Computed values

| Crystal | Space group | Case | Method | Remark | Result | measured |
|---|---|---|---|---|---|---|
| Ti4CN3 | Pmmm, orthorhombic | (001) in-plane biaxial strain of +4.5%, no out-of-plane cell relaxation | DFT (PBEsol) | - | average distance from each atom to its closest neighbor 2.158 Å; minimum first-shell distance around Ti 2.152 Å; largest Ti–ligand distance in the first coordination shell 2.204 Å | - |
| intermetallic SnIn2 | Fm-3m, cubic | - | BLYP+SOC | - | volume 35.2 Å³/atom | - |
| NiPt5Ge3Si | Amm2, orthorhombic | -3% [100] uniaxial strain | MACE-MPA-0 (machine-learned potential) | - | volume 15.6 Å³/atom | - |
| Ga2In2SSe3 | P3m1, trigonal | (0001) plane strained biaxially by +1% | PBE+D3(BJ) | - | volume 26.3 Å³/atom | - |
| Ga5PAs4 | I-4, tetragonal | - | GFN1-xTB (tight binding) | - | volume 23.7 Å³/atom | - |
| NaBiZr2O6 (sodium bismuth zirconium oxide) | Fm-3m, cubic | - | MACE-MPA-0 (machine-learned potential) | - | volume 14.4 Å³/atom | - |
| TaNbN2 (tantalum niobium nitride) | P4/mmm, tetragonal | - | r2SCAN meta-GGA | doubtful | electronic DOS in a window of about ±0.2 eV centered on the Fermi energy 0.438 states/eV per atom; average electron speed at the Fermi level 8.309 10⁵ m/s | - |
| Sn4SSeTe2 | Pm, monoclinic | at the lattice parameters of Pb4SSeTe2 | r2SCAN+rVV10 | - | average distance from each atom to its closest neighbor 2.833 Å; ⟨d_NN⟩ (Sn site, 6-fold coordination) 3.169 Å | - |
| Cd3SSe2 | Imm2, orthorhombic | - | DFT (PBE) | without LO-TO splitting | top zone-centre optical mode 253 cm^-1 | - |
| cubic lanthanum titanium trioxide | - | P = 4 GPa | DFT (PBEsol) | - | volume 11.7 Å³/atom | LaTiO3 (Pm-3m) at ambient pressure: volume = 12.05 Å³/atom (diffraction) |
| cubic strontium hafnate | Pm-3m, cubic | P = 3 GPa | DFT-LDA | doubtful | harmonic average of the effective mass of holes over crystal directions 1.263 m₀ | - |
| Li2PdSe2 (lithium palladium selenide) | Immm, orthorhombic | - | DFT-LDA | - | theoretical energy gap 0.24 eV | - |
| zirconium titanate (ZrTiO4) | I-4m2, tetragonal | (001) plane strained biaxially by +1% | DFT (PBE) | - | minimum optical phonon frequency ω_min at the Γ point (imaginary modes negative) -202.6 cm^-1; mean electronic dielectric constant ε_∞ 5.616 | - |
| WMoN2 | Pmm2 | -1% biaxial strain in the (010) plane | SevenNet-0 (machine-learned potential) | - | volume 10.3 Å³/atom | - |
| AlB7N8 | P-6m2 | at 3 GPa | HSE06@PBE | - | theoretical energy gap 3.75 eV | - |
| HfO2 | Pca21 | +2% biaxial strain in the (001) plane | PBE0@PBE | - | theoretical minimum direct energy gap 7.305 eV | unstrained HfO2 (monoclinic, P21/c): smallest direct gap = 5.61 eV (powder, 300 K, diffuse reflectance) |